Calculations on SnSi3O8 (C2/m) (at 9 GPa) with DFT-HSE06 yield a calculated band gap of 5.75 eV.
With WC, we obtain for FeSb (No. 194) a mean density of states in a window of roughly ±0.2 eV centred on E_F of 0.859 states/eV per atom, an average electron speed at the Fermi level of 3.376 10⁵ m/s, a spin polarisation of the electronic states near the Fermi level of -35.12 % and a highest spin moment of any atom of 1.185 μ_B.
Calculations on LiCdPtSn (No. 216) (at the lattice parameters of LiMgPtSn) with WC yield a mean density of states in a window of roughly ±0.2 eV centred on E_F of 0.257 states/eV per atom and an average electron speed at the Fermi level of 10.03 10⁵ m/s.
With DFT-PBE, we obtain for ordered Zr0.25Ti0.75Si (No. 9) (+0.75% biaxial strain parallel to (001)) a calculated band gap of 0.00 eV.
With PET-OMAD-S (machine-learned potential), we obtain for Ca3BaS (No. 221) a modulus of rigidity (Hill average) of 6.04 GPa, a Young's modulus (Voigt–Reuss–Hill average) of 16.94 GPa, a single-crystal elastic constant C11 of 30.56 GPa, a single-crystal elastic constant C12 of 28.11 GPa and a single-crystal elastic constant C44 of 14.78 GPa.
In experiments on K1.5Na0.5CrO4 (hexagonal, P-3m1) at ambient pressure, the density is 2.767 g/cm³. In experiments on K1.5Na0.5CrO4 (P-3m1) at ambient pressure, a = 5.857, c = 7.521 Å (diffraction). With DFT-PBE, we obtain for trigonal K1.5Na0.5CrO4 (P = 3 GPa) a length of lattice vector a of 5.773 Å, a lattice parameter c of 7.438 Å, a ρ_calc of 2.879 g/cm^3, an average nearest-neighbor distance of 1.913 Å, a shortest bond length from Cr to its first coordination sphere of 1.633 Å and a maximum first-shell bond length around chromium of 1.660 Å.
With PET-OMat-S (machine-learned potential), we obtain for SiGe (Imm2) an incompressibility of 72 GPa.
Calculations on Zn7SSe6 (Imm2) (-1.2% uniaxial strain along [100]) with PBEsol+D3 yield a calculated E_g^dir of 1.488 eV.
Calculations on YScSi2O7 (No. 5) with DFT-r2SCAN (remark: doubtful) yield a hole effective mass (harmonic mean over directions) of 2.337 m₀.
Calculations on ordered Hf0.5Ti0.5O2 (No. 119) with PET-OMAD-S (machine-learned potential) (remark: without LO-TO splitting) yield an ω_max(Γ) of 672 cm⁻¹.
With DFT-PBE, we obtain for Ni6HgSn (R-3m) (remark: doubtful) a mean density of states in a window of roughly ±0.2 eV centred on E_F of 0.848 states/eV per atom.
When unstrained Fe0.25Co0.25Ni0.25Pt0.25 (alloy, Fm-3m) is measured, the saturation moment per atom is 1.456 μB (50 K, isothermal magnetization curve). With DFT-PBEsol, we obtain for FeCoPtNi (No. 47) (+1.6% biaxial strain parallel to (001)) a net spin moment of 1.43 μB per atom.
Calculations on AgAuSn8 (No. 21) (at the lattice parameters of NiAuSn8) with DFT-r2SCAN yield a mean density of states in a window of roughly ±0.2 eV centred on E_F of 0.408 states/eV per atom.
Experiment gives unstrained TiO2 (anatase, I41/amd) a band gap of 3.2 eV (bulk). Calculations on TiO2 (No. 225) (at the lattice parameters of ZrO2) with DFT-PBEsol yield a calculated band gap of 0.94 eV.
Calculations on Fe2Co5Ni (P4/mmm) with PW91 (remark: doubtful: it includes the strain energy of another functional's geometry) yield a formation energy from the elements of 0.04 eV/atom.
Calculations on MnFe3Ni4 (No. 139) (uniaxial strain ∥ [001]: +1.5%) with DFT-PBE yield an atomic volume of 11.5 A^3/atom.